r2SCAN+rVV10 gives NaZrSe2 (R-3m) a transport spin polarization (negative if minority spins dominate) of 0.0 %, an rms Fermi velocity of 5.37 10⁵ m/s, a lowest plasma frequency ω_p along any direction of 1.27 eV, a resistivity–mean free path product of 19.3 10⁻¹⁶ Ω m², a resistivity–mean free path product along the most favorable axis of 13.4 10⁻¹⁶ Ω m² and a resistivity × electron MFP, worst axis of 160.6 10⁻¹⁶ Ω m².
HSE06 hybrid DFT predicts that Na2SnAs2 (Cmc21) has a calculated E_g^dir of 0.44 eV.
r2SCAN+rVV10 predicts that PdCl2 (C2/c) has a volume of 23.0 Å^3/atom. In experiments on PdCl2 (Pnnm), the volume is 23.33 Å³/atom (diffraction).
HSE06 hybrid DFT predicts that La3BiO4F4 (P-43m) has a calculated E_g^dir of 4.89 eV and a calculated fundamental gap including spin–orbit effects of 3.57 eV.
r2SCAN meta-GGA predicts that Li2AuAl (F-43m) has a ΔH_f of -0.52 eV per atom.
r2SCAN, for the best-conducting or the mean polarisation gives Pt3Ga2Al4 (P-3m1) an energy ħω_pl of the lowest plasma resonance (highest-conductivity or mean polarisation) of 17.28 eV.
r2SCAN+rVV10 gives SrS4O13 (P1) a ΔH_f of -1.61 eV per atom.
r2SCAN meta-GGA gives ZrNb4 (I4/mmm) a crystal density of 8.10 g/cm^3, a cohesive energy E_c of 6.22 eV per atom and a total DOS at the Fermi energy of 1.559 per eV per atom.
r2SCAN+rVV10 gives ScTeCl (C2/m) a volume of 28.5 Å^3/atom.
DFT (PBEsol) predicts that Mg2Ir3As (P63/mmc) has a volume of 15.8 Å^3/atom.
r2SCAN+rVV10 gives kesterite Cu2ZnSiTe4 a volume of 26.2 Å^3/atom.
r2SCAN meta-GGA gives Mg4Nb2O9 (P-3c1) a ΔH_f of -3.00 eV per atom. Experimentally, it has a formation enthalpy of -4424 kJ/mol (powder, DSC heat of reaction of MgO with Nb2O5).
r2SCAN+rVV10 predicts that Ag2ZnI4 (Pmn21) has a calculated band gap of 2.52 eV.
derived from a calculation of effective masses (r2SCAN on HSE06+D3's structure, without spin-orbit coupling) gives GaSeCl (Pnnm) a r2SCAN mean in-plane electron effective mass m_e* of 0.27 mₑ.
r2SCAN meta-GGA gives CaAl4O7 (C2/c) a r2SCAN-calculated ε_inf of 2.68.
phonons alone in PBEsol, at 300 K predicts that LuRu (Pm-3m) has an electron mean free path at 300 K of 9.5 nm.